Simulation summary

A substitutional gallium impurity at the tin site (GaSn) in Bi2SnPd6 (Cm) (sublattice concentration 1/4) was studied in r2SCAN, where its substitution energy equals 0.1 eV. Within r2SCAN, a substitutional antimony impurity at the tellurium site (SbTe) (next to 5 Pb and 1 Sn) in HgSn2Pb3Te6 (Pm) (sublattice concentration 1/12) (remark: doubtful: the cells may differ in a second way, such as a distortion that only some of them made, so their differences needn't come from the stated change) is found to have a substitution energy of 1.1 eV. Within PBEsol, a substitutional tin impurity at the iron site (SnFe) in full-Heusler AlFeCo2 (sublattice concentration 1/8) is found to have a density of states within about 0.4 eV of the Fermi level of 0.458 states/eV per atom, a spin polarisation near the Fermi level of 0.05 %, a net spin moment of the cell of 35.88 μB and a largest spin moment on one atom of 2.778 μB. A neutral Zn vacancy (site 2 of 3) in SrMg2Zn9 (C2/m) (36-atom cell) was studied in HISS, where its density of states within about 0.4 eV of the Fermi level equals 0.247 states/eV per atom. A neutral missing hafnium atom (VHf) (8-fold site) in Ga3Hf5 (P63/mcm) (cell size N_atoms = 32) was studied in r2SCAN, where its density of states within about 0.4 eV of the Fermi level equals 0.658 states/eV per atom. Al8CaSr3 (Cm) was studied in PBEsol, where its density of states within about 0.4 eV of the Fermi level equals 0.500 states/eV per atom. Within PBEsol, the (010) surface of Ca5As4P4 (C2/m) (d_slab = 12.1 Å) is found to have a surface energy of 0.6 J/m². A substitutional titanium impurity at the hafnium site (TiHf) in Ni2HfB2 (I4/mmm) (sublattice concentration 1/5) was studied in PBEsol, where its substitution energy equals 0.4 eV. The (0001) surface of PtIr2 (P-3m1) (d_slab = 13.4 Å) was studied in HISS, where its calculated band gap equals 0.0 eV. Within HSE06, skutterudite Ru4CeP12 is found to have a calculated widest gap near the Fermi level of 0.917 eV and a calculated gap between filled and empty levels of 0.917 eV. Experiment gives it a band gap of 0.08 eV (filled skutterudite, NMR). The (11-20) surface of CuAcF6 (R-3m) (d_slab = 7.1 Å) was studied in vdW-DF2, where its net moment equals 0.2 μB per atom. Within r2SCAN, the (100) surface of Al2CuNiRu (I4mm) (d_slab = 8.9 Å) is found to have a density of states within about 0.2 eV of the Fermi level of 0.492 states/eV per atom. Pb3TeSeBr2 (P-1) was studied in PET-MAD-S 1.6 (machine-learned potential), where its bulk modulus equals 14 GPa. Within r2SCAN, Mg substituting for In (next to 3 P and 1 Sb) in In2GaP2Sb (Cm) (1 in 12) is found to have a substitution energy of -0.4 eV. The (001) surface of CrTi4N5 (I4/mmm) (d_slab = 10.4 Å) was studied in PBEsol (remark: not the ground state), where its density of states within about 0.2 eV of the Fermi level equals 0.475 states/eV per atom, its spin polarisation near the Fermi level equals 8.45 % and its largest spin moment on one atom equals 1.933 μB. Within r2SCAN, a substitutional antimony impurity at the selenium site (SbSe) (site 2 of 2) in Cd2Mg2Se3Te (C2) (sublattice concentration 1/12) is found to have a lattice constant a of 13.96 Å, a lattice constant b of 6.136 Å, a lattice constant c of 6.139 Å, a mean distance from the doped site to its 4 nearest neighbours of 2.790 Å and a change in volume per atom of 1.438 %. Within PET-OMat-S (machine-learned potential), the (100) surface of Pd8Rh (I4/mmm) (d_slab = 8.2 Å) is found to have a surface energy of 1.5 J/m². HfSn2GeO8 (Cmmm) was studied in r2SCAN, where its lattice constant a equals 6.621 Å, its lattice constant b equals 6.647 Å and its lattice constant c equals 6.268 Å. The (11-20) surface of MgBaAsH (P3m1) (d_slab = 9.0 Å) was studied in HISS, where its electron affinity equals 2.1 eV. A substitutional bromine impurity at the phosphorus site (BrP) in wurtzite BP (P63mc) (x_Br = 6.25%) was studied in HSE06 (remark: doubtful: the cell's symmetry or starting geometry may have kept it from a lower structure), where its calculated widest gap near the Fermi level equals 0.983 eV and its calculated gap between filled and empty levels equals 0.188 eV. In experiments on undoped BP (F-43m), the band gap is 2.1 eV. Within r²SCAN+rVV10, a neutral interstitial oxygen atom (O_i) in CrLa3BeS7 (P63) (24-site supercell, all Δμ = 0 relative to the elemental phases) (remark: not the ground state) is found to have a defect formation energy of -1.1 eV. Sn2GeSiO8 (Imm2) was studied in PBEsol, where its hole mass (harmonic mean over directions) equals 1.366 m_e, its shear modulus (Hill average) equals 97.64 GPa, its Young's modulus (Hill average) equals 253.3 GPa, its Poisson's ratio (Hill average) equals 0.297 and its longitudinal speed of sound in a polycrystal equals 7.390 km/s. Within r2SCAN, FeRu4Hf3 (P4/mmm) is found to have a lattice constant a of 3.194 Å and a lattice constant c of 12.54 Å. N substituting for S (site 2 of 6) in Mo3SnS6Se2 (P3m1) (1 in 18) was studied in GFN1-xTB (tight binding), where its density of states within about 0.4 eV of the Fermi level equals 0.215 states/eV per atom. Within MS1, the (11-20) surface of Al3GaAs2Sb2 (P3m1) (d_slab = 4.2 Å) is found to have an ionization potential of 5.6 eV. Cd5S3Te2 (Imm2) was studied in PBEsol, where its volume equals 28 Å³ per atom. Within r2SCAN, the (10-10) surface of Cu2NiSr (R-3m) (d_slab = 7.1 Å) is found to have a mean distance to the nearest neighbour of 2.485 Å, a distance between the film's outermost nuclei of 6.522 Å and a shortest distance between two atoms of 2.300 Å. The (11-20) surface of PtU (R-3m) (d_slab = 7.1 Å) was studied in HSE06, where its calculated band gap equals 0.0 eV. As measured, bulk PtU (phase not stated) has a band gap of 0 eV (a metal, no gap). The (010) surface of PtY2Si (Amm2) (d_slab = 9.9 Å) was studied in LDA, where its work function equals 3.8 eV. Ca2NF (Fd-3m) was studied in HSE06, where its mean electron mass equals 0.43 electron masses. The (100) surface of LaPtGa2Al (Imm2) (12.8 Å film) was studied in r2SCAN, where its density of states within about 0.2 eV of the Fermi level equals 0.537 states/eV per atom. A substitutional germanium impurity at the carbon site (GeC) in Si5C (P-4m2) (sublattice concentration 1/8) was studied in LDA, where its density of states within about 0.4 eV of the Fermi level equals 0.057 states/eV per atom.